| crystal | symmetry | case | experiment | method | remark | cell volume per atom [Å³ per atom] |
|---|---|---|---|---|---|---|
| PbRuTeO6 | P312 | +2% biaxial strain in the (0001) plane | - | r2SCAN | - | 15 |
| SrHfV2O8 | P-3m1 | - | - | r2SCAN+D3(BJ) | - | 15 |
| Y4Hf3ZrSb4 | C2/m | - | - | r2SCAN+rVV10 | - | 25 |
| HfCoGe2 | P4/nmm | +1.5% biaxial strain in the (110) plane | - | PBEsol | - | 16 |
| MgK2ZnF6 | Fm-3m | - | - | B3LYP | - | 13 |
| MgZn2O3 | P3m1 | - | - | PET-OMAD-S (machine-learned potential) | - | 12 |
| LaNi | R-3m | - | - | MS-PBEl | - | 26 |
| Hf2Zr2As | P-3m1 | - | - | BLYP | - | 23 |
| Lu3CuO6 | P-1 | +2% uniaxial strain along [100] | - | MACE-MPA-0 (machine-learned potential) | - | 12 |
| MgPd3Ag2 | P-3m1 | - | - | HSEsol | - | 16 |
| lithium niobite (LiNbO2) | - | - | volume 9.66 Å³/atom (diffraction) | PET-OMat-S (machine-learned potential) | - | 10 |
| In5PAs2Sb2 | Imm2 | - | - | PET-OMat-S (machine-learned potential) | - | 32 |
| fcc Ag | - | -1% uniaxial strain along [110] | unstrained Ag (Fm-3m): volume 17.05 Å³/atom (293 K, diffraction) | PBEsol | - | 17 |
| CaZnGe | Cmcm | - | - | HSE06 | - | 22 |
| A15 V3Ir | Pm-3n | +1.2% biaxial strain in the (111) plane | unstrained V3Ir (Pm-3n): volume 13.70 Å³/atom (diffraction) | r2SCAN | - | 14 |
| CoRhAs2 | Pmn21 | - | - | PBEsol | - | 14 |
| Sc2GeTe | P6_3/mmc | - | - | r2SCAN+SOC | - | 23 |
| RbCuSe | P-6m2 | - | - | r2SCAN | - | 26 |
| Sc2TiInO | P4/mmm | - | - | SevenNet-0 (machine-learned potential) | doubtful: it relaxed to a cell whose proportions differ from the given one's by over 8% | 17 |
| SrYAgS3 | Cmcm | - | - | PET-OMat-S (machine-learned potential) | - | 23 |
| tetragonal zircon BiVO4 | - | +4.5% uniaxial strain along [001] | unstrained BiVO4 (I41/amd): volume 14.63 Å³/atom (diffraction) | PBEsol | - | 14 |
| Hf2Ti4CN5 | P3m1 | - | - | r2SCAN | - | 10 |
| AuCoP | P4/nmm | - | - | r2SCAN+rVV10 | - | 14 |
| TiSiC2 | P3m1 | at 3 GPa | - | PBEsol | - | 11 |
| TaVMn4Ga2 | I4/mmm | - | - | r2SCAN | doubtful | 14 |
| BaPdZn2 | R3m | - | - | r2SCAN+SOC | - | 24 |
| CrB-type NiB | - | - | volume 8.02 Å³/atom (diffraction) | r2SCAN | - | 8 |
| Cd2Hg3ZnS6 | Cm | - | - | SevenNet-0 (machine-learned potential) | - | 26 |
| Sb2S2Se | R-3m | - | - | PET-OMat-S+D3(BJ) (machine-learned potential) | - | 25 |
| SrNiSeO6 | P312 | - | - | PBEsol | - | 12 |
| PtRhAl2 | Fm-3m | - | - | PET-OMAD-S (machine-learned potential) | - | 14 |
| InGa3BSb5 | R3m | - | - | PBEsol | - | 27 |